Compound & Symmetry & System & Functional & Remark & Result & measured \\
\hline
Hf2NiSi3 & Fmmm & neutral Si-on-Ni antisite, 36-atom cell & r2SCAN+rVV10 & - & near-Fermi-level density of states (DOS, window half-width ≈ 0.4 eV) 0.297 states/eV per atom & - \\
Ta4Cr3C7 & R3 & F substituting for C (site 3 of 3), 14.3% F & HSE12 & - & near-Fermi-level density of states (DOS, window half-width ≈ 0.4 eV) 0.177 states/eV per atom; spin polarization ratio near the Fermi energy 16.87 %; total magnetic moment per cell 7.207 μB; largest local spin magnetic moment μ$_{spin}$ 2.601 μB & - \\
GeSiC & Cm & (010) surface, 6.6 Å film & optB88-vdW & - & near-Fermi-level density of states (DOS, window half-width ≈ 0.2 eV) 0.332 states/eV per atom & - \\
chromium rhodium telluride CrRh$_2$Te$_4$ & No. 12 & (110) slab, 11.3 Å thick layer & r²SCAN & doubtful & electron work function 4.87 eV & - \\
intermetallic MoPd$_2$Au$_2$ & No. 164 & (10$\bar{1}$0) slab, 4.8 Å thick layer & r²SCAN & - & average nearest-neighbour interatomic distance 2.636 angstrom; z$_{max}$ − z$_{min}$ of the slab's atomic positions 4.728 angstrom; minimum atomic pair distance r$_{min}$ 2.401 angstrom & - \\
intermetallic Hf$_2$Nb$_2$In & No. 139 & substitutional Zn impurity at the In site, site fraction 1/5 & SevenNet-0 (machine-learned potential) & doubtful: it relaxed to a cell whose proportions differ from the given one's by over 8% & energy of substitution 0.22 eV & - \\
cesium potassium gold arsenide Cs$_3$K$_2$AuAs$_2$ & - & (11$\bar{2}$0) thin film, around 9 Å in thickness, indices relative to the ordered structure's axes, outermost Au exchanged for Cu & r²SCAN & - & EA 1.80 eV & - \\
YPo & No. 225 & - & r²SCAN & - & cell length a 6.337 angstrom; ρ$_{calc}$ 7.776 g/cm³; average nearest-neighbour interatomic distance 3.168 angstrom; avg. distance from Y to its 6 NNs 3.168 angstrom & a = 6.251 Å (X-ray diffraction) \\